At the PBEsol level, the tetragonal YScAs(101) surface (space group #129) (3.6 Å thick) shows a surface energy of 1.27 J/m².
According to SOGGA, a Nb atom occupying a Hf lattice site (NbHf) in trigonal HfZrSn (space group #157) (on 1 of 9 sublattice sites) has a substitution energy of 0.44 eV.
According to r2SCAN, the rhombohedral Pb2TaRuO6(11-20) surface (space group #148) (5.6 Å thick) has a surface energy of 0.79 J/m².
At the r2SCAN level, a Sc atom occupying a Bi lattice site (ScBi) in hexagonal Bi2Ge3O9 (space group #176) (on 1 of 4 sublattice sites) shows a substitution energy of -4.99 eV.
According to r2SCAN, In substituting for W (6-fold site) in a sheet of WSTe (1 in 12) has a lattice constant a of 3.444 Å, a lattice constant b of 5.889 Å, a height between the outermost atoms of 3.664 Å, a mean distance from the doped site to its 6 nearest neighbours of 2.767 Å and a change in area per atom of 3.816 %.
According to r2SCAN, the (010) surface of CoNi5Zn6 (space group Cmmm) (11.6 Å film) has a work function of 4.70 eV.
According to PBEsol, Ag2HgSiS4 (space group Pmn21) has a median energy of the optical transitions of 4.696 eV.
At the r2SCAN level, the tetragonal CaRh2Al2(100) surface (space group #127) (11.1 Å thick) shows a mean distance to the nearest neighbour of 2.564 Å, a distance between the film's outermost nuclei of 9.370 Å and a shortest distance between two atoms of 2.427 Å.
At the rev-vdW-DF2 level, the (10-10) surface of PdPtSb2 (space group P-3m1) (3.6 Å film) shows a density of states within about 0.2 eV of the Fermi level of 0.937 states/eV per atom.
According to r2SCAN, AgInTe2 (space group I-42d) has a volume of 34.1 Å³ per atom. In experiments on AgInTe2 (I-42d), the volume is 33.02 Å³/atom (diffraction).
At the PBEsol level, the tetragonal Na4InBr5(100) surface (space group #87) (14.4 Å thick) shows a surface energy of 0.18 J/m².
At the r2SCAN+SOC level, Ga substituting for Ge in Ru4GeSi3 (space group P4/mmm) (1 in 4) shows a density of states within about 0.4 eV of the Fermi level of 0.160 states/eV per atom.
According to vdW-DF-cx, the tetragonal Ta5Fe(110) surface (space group #123) (6.7 Å thick) has a work function of 4.25 eV.
At the PET-OMAD-S (machine-learned potential) level, tetragonal WMoGe2Si2 (space group #123) shows a shear modulus (Hill average) of 147.3 GPa, a Young's modulus (Hill average) of 352.3 GPa, an elastic constant C11 of 350.5 GPa, an elastic constant C12 of 113.8 GPa, an elastic constant C13 of 94.08 GPa and an elastic constant C33 of 436.4 GPa.
At the r2SCAN level, tetragonal LaNiSb2 (space group #129) shows a density of states within about 0.4 eV of the Fermi level of 0.582 states/eV per atom.
At the HISS level, a (100) film of CuAsSe2 (about 8 Å thick (on the ordered crystal's own axes), with Sb for the outermost As) shows an ionization energy of 5.30 eV.
At the PBEsol level, a neutral O monovacancy (VO) (next to 1 Hf and 2 Ti) in orthorhombic HfWTi2O8 (space group #21) (calculated in a cell of 36 atoms) shows a density of states within about 0.4 eV of the Fermi level of 0.584 states/eV per atom, a spin polarisation near the Fermi level of 36.48 %, a net spin moment of the cell of 3.952 μB and a largest spin moment on one atom of 0.374 μB.
At the vdW-DF-cx+U level, a Ta atom occupying a Ca lattice site (TaCa) in cubic Ca3AlO (space group #221) (on 1 of 24 sublattice sites) (remark: doubtful) shows a density of states within about 0.4 eV of the Fermi level of 0.463 states/eV per atom.
According to r2SCAN, a neutral Pd vacancy (next to 4 Mn and 8 Pd) in MnCoPd6 (space group P4/mmm) (32-atom cell) has a mean outward shift of the defect site's first shell of neighbours of -0.039 Å and a largest shift of a host atom of 0.040 Å.
According to PBEsol, the tetragonal Sr2Ca2Mg(110) surface (space group #139) (11.7 Å thick) has a computed band gap of 0.00 eV.
At the PET-OMat-S (machine-learned potential) level, a neutral Ge-on-Zn antisite defect (GeZn) in rhombohedral ZnGeN2 (space group #160) (pure-element reservoirs, 28-atom supercell) shows a formation energy of 0.88 eV.
According to AM05, Si substituting for Ge (site 2 of 2) in BaCaRh2Ge2 (space group P4mm) (1 in 8) (remark: doubtful: it includes the strain energy of another functional's geometry) has a substitution energy of -0.29 eV.
At the PET-OMat-S (machine-learned potential) level, a Ca atom occupying a Sr lattice site (CaSr) in cubic SrB6 (space group #221) (on 1 of 8 sublattice sites) shows a substitution energy of 0.30 eV.
According to HSE06, monoclinic Ba9LaAu4Bi2 (space group #12) (two solute atoms far from each other) (remark: doubtful: it includes the strain energy of another functional's geometry) has an interaction energy of the pair (negative for attraction) of -0.103 eV.